Simulation summary

formula; space group; system; method; remark; calculated band-gap energy [eV]; measured
AuBiSr; No. 194; -; r2SCAN; -; 0.0; -
B1 InN; -; sheared by +1.5% between the [110] and [001] axes; LDA; doubtful: the gap is so narrow that the bands may be crossed or inverted; 0.1; unstrained InN (phase not stated): band gap = 0.7 eV (typical value)
Ge2SSe; R-3m; -; LAK; -; 0.2; Ge2SSe (alloy, Pnma): band gap = 1.28 eV (optical absorption)
CdF2; -; sheet; LDA; -; 3.7; -
ReS₄V; No. 164; +1.5% biaxial (0001) strain at constant perpendicular cell length; LDA; -; 0.0; -
HfSe₄Sn; -; nanosheet; HSEsol; doubtful: the gap is so narrow that the bands may be crossed or inverted; 0.1; -
double perovskite Ba₂O₆TaY; No. 225; -; PBE; -; 3.5; band gap = 4.6 eV (powder, diffuse reflectance)
cubic H₂Ti; -; pressurized to 9 GPa; LDA; -; 0.0; H2Ti (Fm-3m) at ambient pressure: band gap = 0 eV (metallic, no gap)
CsInBrF2; Imm2; -; HSE06@PBE; -; 3.9; -
thiospinel Co₃S₄; -; uniaxial strain ε = -1.5% along [001]; PBEsol; -; 0.0; -
hexagonal diamond Si; P63/mmc; -; HSE06; -; 1.1; band gap = 1.2 eV (4-layer polytype, optical transmission)
cubic SrF2; Fm-3m; -; GW (G0W0 from LDA); -; 10.3; -
GeSi₂; No. 44; pressurized to 2 GPa; LDA; -; 0.4; -
MoSe₂TaTe₂; No. 156; -; r2SCAN+D3(BJ); -; 0.0; -
zinc-blende InP; F-43m; -; HSE06; -; 1.5; band gap = 1.42 eV (zincblende, 0 K)
ScNbO4; Cmmm; -2.4% biaxial strain in the (010) plane; PBEsol; -; 2.1; ScNbO4 (P2/c): optical gap = 4.8 eV (from a fit with excitons, not a Tauc plot, at room temperature, by diffuse reflectance, on a powder)
Ga₃In₂N₆Y; No. 156; -; PBE; -; 0.6; -
CN₃Nb₃V; No. 25; -; PBE; -; 0.0; -
Sn2SSeTe2; P3m1; -; vdW-DF; -; 0.0; -
Cd₃S₂Se; No. 156; +1.5% biaxial (0001) strain at constant perpendicular cell length; PBE; -; 0.6; -
Ba₂O₆SnTi; No. 225; (001) in-plane biaxial strain of +2.4%; r2SCANh; -; 3.9; -
rutile-type ZrO2; P42/mnm; -2.25% biaxial strain in the (001) plane; HSE06@PBE; -; 5.6; ZrO2 (phase not stated): band gap = 5.8 eV (gate oxide)
Ba₂F₁₂TaY; No. 21; uniaxial strain ε = -2% along [010]; HSE06@PBE; -; 7.4; -
InGa3N4; P3m1; -; PBE0@PBE; -; 2.1; InGa3N4 (alloy, P63mc): band gap = 2.55 eV (film, 105 nm, 295 K, optical transmission)